CSi3 (space group P2/m) by GGA-PBE -> atomic volume 15.2 A^3/atom
CuAu-I Al0.5Ga0.5As by GGA-PBEsol -> atomic volume 23.0 A^3/atom
ordered Al0.25Ga0.75N (space group Pm-3m) by CHGNet 0.3.0+D3(BJ) (machine-learned potential) -> atomic volume 9.3 A^3/atom
Hf2Ge (hafnium germanide) (space group I4/mcm) by GGA-PBEsol -> atomic volume 18.9 A^3/atom
MgZn2Al2Si3N8 (space group Pm) by LDA -> atomic volume 10.2 A^3/atom
Fe6As2P (space group P-6) by PET-OMat-S (machine-learned potential) -> atomic volume 12.0 A^3/atom
ordered GaSe0.25S0.75 (space group Cm) by r²SCAN+D3(BJ) -> atomic volume 22.3 A^3/atom
SnSSe (space group Pmn21) by PET-OMat-S+D3(BJ) (machine-learned potential) -> atomic volume 24.2 A^3/atom
TaCrN2 (space group P-6m2) by GGA-PBEsol -> atomic volume 9.4 A^3/atom
ordered SnS0.5Se0.5 (space group R-3m) by GGA-PBE -> atomic volume 26.2 A^3/atom
ordered HfMo0.5W0.5O5 (space group Cm) by GGA-PBEsol -> atomic volume 13.5 A^3/atom
MnFe2Co intermetallic (space group P4mm) by r²SCAN -> atomic volume 12.1 A^3/atom
HfPtGe2 (space group Pmn21) by PET-OMAD-S (machine-learned potential) -> atomic volume 17.5 A^3/atom
HfSe2 (hafnium selenide) (space group P21/c) by GGA-PBEsol -> atomic volume 22.3 A^3/atom
ordered Sr0.5Ca0.5MgO4 (space group P-1) by r²SCAN -> atomic volume 11.5 A^3/atom
BaCaF4 (space group R-3m) by revPBE -> atomic volume 17.9 A^3/atom
zinc-blende InBi by MACE-MPA-0 (machine-learned potential) -> atomic volume 39.2 A^3/atom; vs experiment: InBi (P4/nmm): volume = 29.88 Å³/atom (diffraction)
LuNi2B2C (space group I4/mmm) by GGA-PBEsol -> atomic volume 10.3 A^3/atom
Hf4CN2 (space group I-4m2) by PET-OMat-S (machine-learned potential) -> atomic volume 13.6 A^3/atom
zinc-blende GeC by PET-OMAD-S (machine-learned potential) -> atomic volume 11.9 A^3/atom
Cd3MnZn2O6 (cadmium manganese zinc oxide) (space group Cm) by GGA-PBE -> atomic volume 14.7 A^3/atom
SrBi2O6 (strontium bismuth oxide) (space group P-31m) by GGA-PBEsol -> atomic volume 16.0 A^3/atom; vs experiment: volume = 15.77 Å³/atom (diffraction)
Al2InGa3Sb6 (aluminum indium gallium antimonide) (space group P31m) by PET-OMAD-S (machine-learned potential) -> atomic volume 29.7 A^3/atom
HfSn2S6 (space group R-3) by PET-OMat-S+D3(BJ) (machine-learned potential) -> atomic volume 22.4 A^3/atom
WNbGeSi3 (space group Pm) by optB88-vdW -> atomic volume 15.0 A^3/atom
TiNbGe2Si2 (space group F222) by GGA-PBEsol -> atomic volume 14.9 A^3/atom
Pb3Sn2Se5 (lead tin selenide) (space group C2/m) by r²SCAN -> atomic volume 28.6 A^3/atom
Mg5ZnO6 (space group Cmmm) by MACE-MPA-0+D3(BJ) (machine-learned potential) -> atomic volume 9.4 A^3/atom
ordered Na2Zn0.5Cd0.5S2 (space group I222) by PET-MAD-S 1.6+D3(BJ) (machine-learned potential) -> atomic volume 21.7 A^3/atom
rock-salt ZrN by MACE-MPA-0 (machine-learned potential) -> atomic volume 12.2 A^3/atom; vs experiment: volume = 11.99 Å³/atom (diffraction)
BiCrO3 (bismuth chromium oxide) (space group R32) by MACE-MPA-0+D3(BJ) (machine-learned potential) -> atomic volume 13.2 A^3/atom; vs experiment: BiCrO3 (C2/c): volume = 11.77 Å³/atom (50 K, diffraction)
L12 Pd3Pt (space group Pm-3m) by WC -> atomic volume 14.7 A^3/atom